SrVP2O8 [C2/m] by DFT-PBEsol -> calculated widest gap in the density of states around E_F 1.391 eV, calculated E_gap (HOMO-LUMO) 0.000 eV
triclinic NaAuPbSe2 [P-1], thallium on the lead site (TlPb), on 1 of 6 sublattice sites by mBEEF -> calculated widest gap in the density of states around E_F 1.154 eV, calculated E_gap (HOMO-LUMO) 0.000 eV
Al2S2Se [I41md] by DFT-HSE06 -> calculated widest gap in the density of states around E_F 3.862 eV, calculated E_gap (HOMO-LUMO) 3.862 eV
PbSnTe2 [R3m] by r²SCANh -> calculated widest gap in the density of states around E_F 0.898 eV, calculated E_gap (HOMO-LUMO) 0.898 eV
monoclinic CdZn3S2Se2 [Pm] by GW (G₀W₀@r²SCAN) -> calculated widest gap in the density of states around E_F 2.433 eV, calculated E_gap (HOMO-LUMO) 2.433 eV
monoclinic WMoO6 [Pm] by PBE0@PBE -> calculated widest gap in the density of states around E_F 3.804 eV, calculated E_gap (HOMO-LUMO) 3.804 eV
trigonal In3GaSe2S2 [P3m1] by HSE06+D3(BJ) -> calculated widest gap in the density of states around E_F 1.415 eV, calculated E_gap (HOMO-LUMO) 1.415 eV
monoclinic HfSn3S7Se [Cm], neutral selenium-on-sulfur antisite (SeS) (site 2 of 7), 24-atom supercell by HSE06+D3(BJ) -> calculated widest gap in the density of states around E_F 0.847 eV, calculated E_gap (HOMO-LUMO) 0.847 eV
monoclinic MgCdZnO3 [C2/m] by DFT-HSE06 -> calculated widest gap in the density of states around E_F 2.249 eV, calculated E_gap (HOMO-LUMO) 2.249 eV
trigonal Cd5ZnSe6 [P3m1], neutral selenium vacancy (VSe) (site 5 of 6), 36-atom supercell by DSH -> calculated widest gap in the density of states around E_F 1.892 eV, calculated E_gap (HOMO-LUMO) 1.892 eV
monoclinic Hg3ZrSe2Cl6 [P21/c], neutral mercury vacancy (VHg) (site 2 of 2), 24-atom supercell by HSE06+D3 -> calculated widest gap in the density of states around E_F 1.934 eV, calculated E_gap (HOMO-LUMO) 1.934 eV, total spin magnetic moment of the cell 2 μB, largest atomic spin magnetic moment 0.544 μB
hexagonal GeSi5 [P63mc] by HSE12s -> calculated widest gap in the density of states around E_F 0.895 eV, calculated E_gap (HOMO-LUMO) 0.895 eV
orthorhombic ScZnCrO4 [Imma], neutral zinc-on-scandium antisite (ZnSc), 28-atom supercell by DSH -> calculated widest gap in the density of states around E_F 4.291 eV, calculated E_gap (HOMO-LUMO) 0.000 eV, total spin magnetic moment of the cell 1 μB, largest atomic spin magnetic moment 2.631 μB
orthorhombic La2ScTaO7 [Imma] by r²SCAN+rVV10 -> calculated widest gap in the density of states around E_F 3.975 eV, calculated E_gap (HOMO-LUMO) 3.975 eV
Cs2Ca2PAs [P4mm] by DFT-HSE06 -> calculated widest gap in the density of states around E_F 2.328 eV, calculated E_gap (HOMO-LUMO) 2.328 eV
beta-TaNO [P21/c], As substituting for N, 1 in 16 by CAM-B3LYP (remark: doubtful: the cell isn't fully relaxed) -> calculated widest gap in the density of states around E_F 4.904 eV, calculated E_gap (HOMO-LUMO) 4.904 eV [lab value: undoped TaNO (P21/c): band gap = 2.4 eV (powder, diffuse reflectance)]